1. W: PBE+D3 isotropic shear modulus 161 GPa, isotropic Young's modulus 414 GPa, isotropic Poisson's ratio 0.285, elastic constant C11 549 GPa, elastic constant C12 208 GPa, elastic constant C13 208 GPa; vs experiment: shear modulus = 152 GPa (single crystal, same in all directions), Young's modulus = 410 GPa (bcc, 293 K), Poisson's ratio = 0.28 (polycrystal, 295 K), C11 = 501 GPa (bcc), C12 = 207 GPa (single crystal)
2. Ba₂GdInSe₅ (No. 36): DFT-PBE lattice constant a 4.321 Å, lattice constant b 19.174 Å, lattice constant c 13.458 Å; vs experiment: a = 4.269, b = 18.79, c = 13.269 Å (153 K, diffraction, on the paper's own axes)
3. α-Al2O3 (R-3c): DFT (r2SCAN) elastic constant C33 509 GPa, elastic constant C44 153 GPa, elastic constant C66 171 GPa; vs experiment: C33 = 499 GPa (α (sapphire), single crystal), C44 = 146.8 GPa (corundum, 298 K), C66 = 170.5 GPa (corundum, single crystal)
4. KGaSnSe₄ (No. 23): DFT-PBEsol volume 30.4 Å³ per atom
5. PtCu3 (Pm-3m): r2SCAN-L lattice constant a 3.711 Å; vs experiment: a = 3.717 Å (cubic)
6. ErPO₄ (No. 141): vdW-DF-cx lattice constant a 6.836 Å, lattice constant c 5.982 Å; vs experiment: a = 6.851, c = 5.997 Å (diffraction)
7. wurtzite BeO (No. 186), on the r2SCAN structure: hybrid DFT (HSE06) computed band gap 9.58 eV; vs experiment: band gap = 10.5 eV (wurtzite, approximate value)
8. orthorhombic GeS (Pnma), on the r2SCAN+rVV10 structure: G₀W₀@r2SCAN computed band gap 1.84 eV; vs experiment: band gap = 1.59 eV (single crystal, room-temperature absorption)